Calculated properties

Q: What does PBEsol give for F_O (site 5 of 6) in HfTi3O8 in Amm2, no. 38 (dopant: F, 3.12%)?
A: The a-axis length is 3.723 Å, the length of lattice vector b is 6.282 Å, the c-axis length is 11.24 Å, the mean distance between the dopant and its 2 nearest neighbours is 1.948 Å and the change in cell volume per atom is -1.128 %.

Q: What does PET-MAD-S 1.6 (machine-learned potential) give for a neutral Se-on-S antisite in a sheet of WSSe (under -1% of biaxial strain in its plane, 36-atom cell, from the pure elements)?
A: The ΔE_f is 0.5 eV.

Task: estimate the PET-OMat-S (machine-learned potential) result for Zn_Mo in cubic Laves phase HfMo2 (sublattice concentration 1/16).
Answer: substitution energy 0.4 eV

Q: What does PBE+D3(BJ) give for neutral Sb_In (next to 3 P and 1 Sb) in In3GaP3Sb in Pm, no. 6 (32-atom host supercell, chemical potentials taken from the elemental phases) (remark: doubtful: it includes the strain energy of another functional's geometry)?
A: The ΔE_f is 1.7 eV.

Task: estimate the SevenNet-l3i5 (machine-learned potential) result for TiGeSi2N4O2 in P1, no. 1.
Answer: volume per atom 13 Å^3/atom

Task: estimate the PBE result for the (11-20) surface of Cs6O2ICl in P-6m2 (16.2 Å film).
Answer: electron affinity χ 1.1 eV

Task: estimate the PBE result for the (11-20) surface of Al2AsSb in R3m (6.3 Å film).
Answer: surface energy 0.6 J/m2

Task: estimate the PBEsol result for Pb substituting for In (site 1 of 3) in ScInN2 in Pmm2 (1 in 6).
Answer: a-axis length 3.261 Å, length of lattice vector b 4.619 Å, c-axis length 9.721 Å, mean distance between the dopant and its 6 nearest neighbours 2.404 Å and change in cell volume per atom 2.459 %

Q: What does PET-OMat-S (machine-learned potential) give for Sn2GeSi in P3m1, no. 156?
A: The incompressibility is 44 GPa.

Q: What does HSE06 give for a nanosheet of TiS2 (titanium disulfide) in P6_3/mmc, no. 194 (2-layer)?
A: The calculated smallest direct gap is 1.944 eV.

Task: estimate the PBE+D3(BJ) result for a nanosheet of ZrPtS2Se2 in Pm, no. 6 (1L).
Answer: ΔH_f -0.8 eV/atom

Q: What does HSE06 give for an α-cristobalite silica(0 0 1) slab in P4_12_12, no. 92 (thickness t = 5.3 Å)?
A: The calculated smallest direct gap is 5.131 eV.
When bulk SiO2 (P42/mnm) is measured, the optical gap is 8.75 eV (single crystal, 290 K, optical absorption threshold).

Q: What does PBEsol give for the (010) surface of CoCuSi2 in Pmc21 (5.6 Å film)?
A: The near-Fermi-level density of states (DOS, window half-width ≈ 0.2 eV) is 0.632 states/eV per atom.

Q: What does PBE give for MgZnCd4O6 in P3m1, no. 156?
A: The ΔH_f is -1.3 eV/atom.

Q: What does PBEsol give for SiGeC2 in Cm, no. 8?
A: The ⟨ε_∞⟩ is 7.619 and the n_avg (long-wavelength limit, mean over directions) is 2.760.

Task: estimate the HSE06 result for a rock-salt lead(II) sulfide(1 1 0) slab (thickness t = 4.2 Å).
Answer: electron affinity χ 2.8 eV
As measured, PbS (Fm-3m) has an electron affinity of 4.6 eV (300 K).

Task: estimate the MACE-MPA-0 (machine-learned potential) result for ScAlO3 (scandium aluminate) in R-3, no. 148.
Answer: ΔH_f -3.4 eV/atom

Q: What does PET-OMAD-S (machine-learned potential) give for the (100) surface of Hf2Ta3 in C2/m (6.9 Å film)?
A: The surface energy is 1.9 J/m2.

Q: What does PBE+D3(BJ) give for neutral S_Sb in Bi2Sb2STe5 in P-1, no. 2 (30-atom host supercell, chemical potentials taken from the elemental phases)?
A: The ΔE_f is 1.2 eV.

Q: What does PBEsol give for NaLi3S6 in Cm, no. 8?
A: The theoretical density is 2.065 g/cc, the mean nearest-neighbor separation is 2.304 Å, the a-axis length is 7.714 Å, the length of lattice vector b is 6.653 Å, the c-axis length is 7.403 Å and the angle β between the conventional lattice vectors a and c is 91.87 °.

Q: What does PBEsol give for Cs2AgBiBr6 in Fm-3m?
A: The ⟨ε_∞⟩ is 5.475, the n_avg (long-wavelength limit, mean over directions) is 2.340 and the birefringence Δn (n_e − n_o) is 0.000.

Task: estimate the PBEsol result for Sc2InAlO6 in R3, no. 146.
Answer: a-axis length 5.227 Å and c-axis length 13.96 Å

Q: What does r2SCAN give for neutral Cu_i in beta-lithium orthovanadate (32-atom supercell)?
A: The total spin moment m_s of the cell is 1 Bohr magnetons and the maximum atom-resolved spin moment is 0.433 Bohr magnetons.

Q: What does PBEsol give for NiSi2 (nickel disilicide) in I4/mcm, no. 140?
A: The volume per atom is 12 Å^3/atom.
Experimentally, NiSi2 (Fm-3m) has a volume of 13.17 Å³/atom (diffraction).